Simulation summary

Pd₂InSb (space group P4/mmm, No. 123) was studied in DFT (PBE), where its atomic volume equals 19 Å3/atom. NbSiAs (space group P4/nmm, No. 129) was studied in DFT (r2SCAN), where its atomic volume equals 16 Å3/atom. In experiments on NbSiAs (P4/nmm), the volume is 16.04 Å³/atom (diffraction). rock-salt germanium monosulfide (space group Fm3̄m, No. 225) was studied in DFT (r2SCAN), where its atomic volume equals 20 Å3/atom. Experiment gives GeS (Pnma) a volume of 20.54 Å³/atom (diffraction). CuSn₄ (space group I4/mmm, No. 139) was studied in DFT (PBEsol), where its atomic volume equals 23 Å3/atom. Within DFT (PBEsol), scandium niobate (space group P4̄m2, No. 115) is found to have an atomic volume of 10 Å3/atom. hexagonal tungsten disilicide (space group P6₂22, No. 180) ((112̄0) plane strained biaxially by -1%) was studied in PET-MAD-S 1.6 (machine-learned potential), where its atomic volume equals 13 Å3/atom. Experiment gives unstrained WSi2 (I4/mmm) a volume of 13.48 Å³/atom (diffraction). CoPt₂Ni (space group Cmmm, No. 65) ((100) plane strained biaxially by -0.75%) was studied in PET-OMat-S (machine-learned potential) (remark: not the ground state), where its atomic volume equals 13 Å3/atom. Within PBEsol+D3(BJ), potassium trifluorozincate fluoroperovskite is found to have an atomic volume of 13 Å3/atom. Experimentally, it has a volume of 13.29 Å³/atom (diffraction). SrMnS₃ (space group P6₃mc, No. 186) was studied in DFT (PBE), where its atomic volume equals 21 Å3/atom. ordered Hg₀.₈Zn₀.₂Se (space group R3m, No. 160) was studied in CHGNet 0.3.0 (machine-learned potential), where its atomic volume equals 29 Å3/atom. Within DFT (PBEsol), Hf₃Ni₂Si₃ (space group Cmcm, No. 63) ((010) plane strained biaxially by +0.8%) is found to have an atomic volume of 15 Å3/atom. In experiments on unstrained Hf3Ni2Si3 (Cmcm), the volume is 15.35 Å³/atom (diffraction). LaYAl₂O₆ (space group I4̄2m, No. 121) (-1.2% axial strain in the [100] direction) was studied in DFT (PBEsol), where its atomic volume equals 10 Å3/atom. Within SevenNet-l3i5 (machine-learned potential), Au4InAg (space group R3) (+2% biaxial strain in the (0001) plane) is found to have an atomic volume of 19 Å3/atom. Within Stillinger-Weber (force field), ordered Cd₀.₂₅Hg₀.₂₅Zn₀.₅S (space group Cm, No. 8) ((010) plane strained biaxially by -3.6%) is found to have an atomic volume of 21 Å3/atom. Within DFT (PBEsol), BiCuSeO (space group P4/nmm, No. 129) is found to have an atomic volume of 17 Å3/atom. Within PET-OMat-S (machine-learned potential), MnFe₄Co₃ (space group Pm, No. 6) (-0.5% axial strain in the [001] direction) is found to have an atomic volume of 11 Å3/atom. Within AM05, cubic HfO2 (space group Fm-3m) is found to have an atomic volume of 11 Å3/atom. Measurements on it find a volume of 11.15 Å³/atom (diffraction). Within PET-OMat-S (machine-learned potential), Li₂VSbO₆ (space group P4/m, No. 83) is found to have an atomic volume of 11 Å3/atom. CoAl (space group P213) (-1% uniaxial strain along [001]) was studied in SevenNet-l3i5 (machine-learned potential), where its atomic volume equals 12 Å3/atom. Ga₃P₂Sb (space group I4̄m2, No. 119) was studied in DFT (r2SCAN), where its atomic volume equals 23 Å3/atom. Within GFN1-xTB (tight binding), ordered W₀.₇₅Mo₀.₂₅SSe (space group Pm, No. 6) (+0.75% axial strain in the [010] direction) is found to have an atomic volume of 18 Å3/atom. lithium hexafluoroarsenate (space group R3̄, No. 148) was studied in PBEsol+D3(BJ), where its atomic volume equals 11 Å3/atom. InAl₂BAs₄ (space group R3m, No. 160) was studied in GFN1-xTB (tight binding), where its atomic volume equals 21 Å3/atom. Within PET-OMAD-S (machine-learned potential), Ru2GeSi (space group P21) (+1.6% uniaxial strain along [001]) is found to have an atomic volume of 14 Å3/atom.